tetragonal Zn₅MgO₆ (#115) by PET-OMAD-S (machine-learned potential) -> V/N 11.8 Å³ per atom
cubic AgW (#221), at 8 gigapascals by DFT-PBE -> V/N 16.0 Å³ per atom
monoclinic In₃ScAl₂N₆ (#5) by DFT (r2SCAN) -> V/N 11.1 Å³ per atom
Na2MgC2O6 (R-3), at 2.5 GPa by DFT (r2SCAN) -> V/N 10.0 Å³ per atom; vs experimental value: Na2MgC2O6 (R-3) at ambient pressure: volume 10.52 Å³/atom (diffraction)